Crystal; Symmetry; System; Method; Remark; Result; experiment
Rb₂Cu₂TiS₄; P4₂/mcm; (001)-plane biaxial strain: -0.5%; DFT-r2SCAN; -; V/N 22.9 Å³ per atom; unstrained Rb2Cu2TiS4 (P42/mcm): volume 22.95 Å³/atom (153 K, diffraction)
AgVS₂; P6₃/mmc; -; DFT-r2SCAN; -; "589 nm reflectivity 33.49 %; n(589 nm) 2.433; optical constant k at λ = 589 nm 1.687; n(193 nm) 1.263; optical constant k at λ = 193 nm 1.987"; -
La₆PAs₅; C2/m; [001]–[010] shear strain: +1.5%; DFT-HSE06; -; theoretical bandgap 0.00 eV; -
HfFe4Pd; F-43m; -; PET-OMat-S (machine-learned potential); -; bulk modulus B0 128 GPa; -
V₂FePt₉; P4/mmm; -; DFT-PBEsol; -; V/N 14.4 Å³ per atom; -
TaZnIn₂; P4/mmm; -; MACE-MPA-0 (machine-learned potential); -; "c44 62.75 GPa; νH 0.337; aggregate compressional wave velocity VP 4.028 km/s; transverse sound velocity vt of the polycrystalline aggregate 1.998 km/s; θD from elastic constants 250.4 K"; -
AgAlSTe; P1; P1 ordering, 58% unlike pairs; DFT-PBEsol; -; E_form -0.49 eV/atom; -
La₂ScTe; R3̄m; -; DFT-HSE06; without LO-TO splitting; maximum zone-center phonon frequency (no LO-TO splitting) 186 cm⁻¹; -
Hf₃Ga₂; P4/mbm; -; DFT-HSE06; -; V/N 19.4 Å³ per atom; -
Y₆IrS₁₂; R3̄; -; DFT-PBEsol; -; V/N 22.1 Å³ per atom; -
K2ScTlCl6; R3; R3 order with 30% unlike pairs; DFT-r2SCAN; -; E_form -2.12 eV/atom; -
Ba₂LaTaO₆; R3̄; (112̄0)-plane biaxial strain: -0.5%; DFT-r2SCAN; -; V/N 16.1 Å³ per atom; -
RbInAsH; P6₃mc; -; DD-r2SCANH; -; theoretical bandgap 1.56 eV; -
Cd₆SSeTe₄; P3m1; -; MACE-MPA-0 (machine-learned potential); -; V/N 33.9 Å³ per atom; -
C₇H₄Cl₂O; P2₁; (001)-plane biaxial strain: +3%; HSE06+D3; -; "theoretical direct band gap 3.933 eV; harmonic mean of the directional hole effective masses 3.283 m0; strain energy Es 0.540 meV/atom; average in-plane normal stress (+ tensile, − compressive) 0.438 GPa"; -
NbSeS; P3̄m1; P3̄m1 ordering, 12% unlike pairs; HSE06+D3(BJ); doubtful: it includes the strain energy of another functional's geometry; E_form -1.05 eV/atom; -
wurtz-stannite Ag₂HgGeS₄; Pmn2₁; -; DFT-r2SCAN; -; V/N 23.1 Å³ per atom; -
MnNiGe; P63/mmc; -; HISS; -; theoretical bandgap 0.00 eV; -
BaAg₂SnSe₃Te; P1; (001) in-plane biaxial strain of -3%, no out-of-plane cell relaxation; DFT-PBEsol; -; "strain energy Es 11.23 meV/atom; average in-plane normal stress (+ tensile, − compressive) -2.157 GPa"; -
ScPt5Pb2; I4/mmm; -; DFT-PBEsol; -; V/N 19.9 Å³ per atom; -
FeCuSi; P6₃/mmc; -; DFT-PBEsol; not the ground state; E_form -0.16 eV/atom; -
CdAlInS₂Te₂; C2; -; PBEsol+D3(BJ); -; V/N 27.3 Å³ per atom; -
LuCoC2; P4/nmm; -; DFT-PBEsol; -; lowest zone-centre optic mode frequency (negative when imaginary) 94.16 cm⁻¹; -
Ti2Ni7; C2/m; -; LAK; -; electronic density of states near the Fermi level (within about 0.2 eV) 0.921 states/eV per atom; -